Calculated properties

ordered ZnS$_{0.5}$Se$_{0.5}$ (P3m1), +2% equibiaxial strain in (0001) by r2SCAN meta-GGA → calculated bandgap energy 2.08 eV
titanium orthosilicate (P2) by SCAN → calculated bandgap energy 4.02 eV
monteponite (cadmium oxide) by HSE06 hybrid DFT → calculated bandgap energy 0.89 eV; vs lab value: optical gap = 2.5 eV
TaNbO5 (C2/m) by GLLB-SC → calculated bandgap energy 4.04 eV
ordered Hf$_{0.6}$Zr$_{0.4}$N (R$\bar{3}$m), at 4 GPa by DFT (PBEsol) → calculated bandgap energy 0.00 eV
CuGe$_{2}$O$_{5}$Ti (P3m1) by DFT-LDA → calculated bandgap energy 0.00 eV
GaAlO3 (R3c), +1.6% biaxial strain in the (0001) plane by DFT (PBEsol) → calculated bandgap energy 3.29 eV; vs lab value: GaAlO3 (alloy, R-3c): band gap = 6.45 eV (film, XPS energy-loss onset)
MoSeTe, 2D form by rSCAN → calculated bandgap energy 1.32 eV
germanium, at 1.5 GPa by GW (G0W0@PBE) → calculated bandgap energy 0.90 eV
4H-silicon carbide, +1.6% biaxial strain parallel to (11$\bar{2}$0), zero out-of-plane strain by HSE06 hybrid DFT → calculated bandgap energy 3.03 eV; vs lab value: unstrained SiC (4H, P63mc): band gap = 3.2 eV (indirect)
CuGaS2 (R-3m), +3% biaxial strain in the (0001) plane by DFT-LDA → calculated bandgap energy 0.00 eV; vs lab value: unstrained CuGaS2 (chalcopyrite, I-42d): band gap = 2.43 eV
BiNaO$_{2}$ (C2/c) by HSE06@PBE → calculated bandgap energy 2.01 eV
ordered AlP$_{0.5}$As$_{0.5}$ (P3m1) by GW (G0W0@PBEsol) → calculated bandgap energy 1.94 eV
c-boron nitride, -2% equibiaxial strain in (001) by PBE0 → calculated bandgap energy 6.39 eV; vs lab value: unstrained BN (cubic, F-43m): band gap = 6.0 eV
ordered Hf$_{0.5}$Zr$_{0.5}$O$_{2}$ (P$\bar{4}$m2), at 6 GPa by HSE06@PBE → calculated bandgap energy 6.29 eV
PbZnTe2, sheet by PBE0@PBE → calculated bandgap energy 2.35 eV
α-germanium telluride by GLLB-SC → calculated bandgap energy 0.73 eV; vs lab value: optical gap = 0.8 eV (crystalline, approximate absorption edge, probably Burstein-shifted above the true gap)
AgK$_{2}$S$_{4}$Sb (Fddd) by r²SCAN+rVV10 → calculated bandgap energy 1.92 eV
Hf2TiSe6 (R-3), +2.4% uniaxial strain along [11-20] by vdW-DF → calculated bandgap energy 0.00 eV
PbZnSSe (P3m1), on the lattice of PbCdSSe by HSE06@PBE → calculated bandgap energy 1.59 eV
luberoite (Pt$_{5}$Se$_{4}$), -3% equibiaxial strain in (001) by GFN1-xTB (tight binding) → calculated bandgap energy 0.00 eV
HfN$_{6}$Nb$_{2}$Ru$_{3}$ (P3m1) by DFT (PBE) → calculated bandgap energy 0.00 eV
CLi (Immm), -2.25% equibiaxial strain in (100) by GLLB-SC → calculated bandgap energy 5.84 eV
O$_{4}$SbTa (Cmmm) by HSE06@PBE → calculated bandgap energy 1.82 eV; vs lab value: O4SbTa (phase not stated): band gap = 3.7 eV (powder)
CHf$_{4}$N$_{2}$ (Cmme) by DFT (PBE) → calculated bandgap energy 0.00 eV
aluminum arsenide by GW (G0W0@PBE) → calculated bandgap energy 2.06 eV; vs lab value: band gap = 2.16 eV
HfZrS2Se2 (P3m1) by r2SCAN meta-GGA → calculated bandgap energy 0.74 eV
PtS (P42/mmc), +1.8% shear strain between [110] and [001] by GFN1-xTB (tight binding) (remark: doubtful: it relaxed to a cell whose proportions differ from the given one's by over 8%) → calculated bandgap energy 0.00 eV; vs lab value: unstrained PtS (P42/mmc): optical gap = 0.8 eV (300 K, direct)
lithium iron(III) oxide (P6$_{3}$mc), +0.75% equibiaxial strain in (0001) by DFT (PBE) (remark: not the ground state) → calculated bandgap energy 0.00 eV
MoReS$_{4}$, 2D form, +3% in-plane biaxial strain by DFT (PBE) → calculated bandgap energy 0.00 eV
ordered Sn$_{0.5}$Si$_{0.5}$O$_{2}$ (C2), +1% uniaxial strain parallel to [100] by HSE06@PBE → calculated bandgap energy 4.66 eV
K$_{2}$NbO$_{6}$Ta (Pmm2) by HSE06@PBE → calculated bandgap energy 3.79 eV; vs lab value: KTa0.5Nb0.5O3 (alloy): band gap = 3.6 eV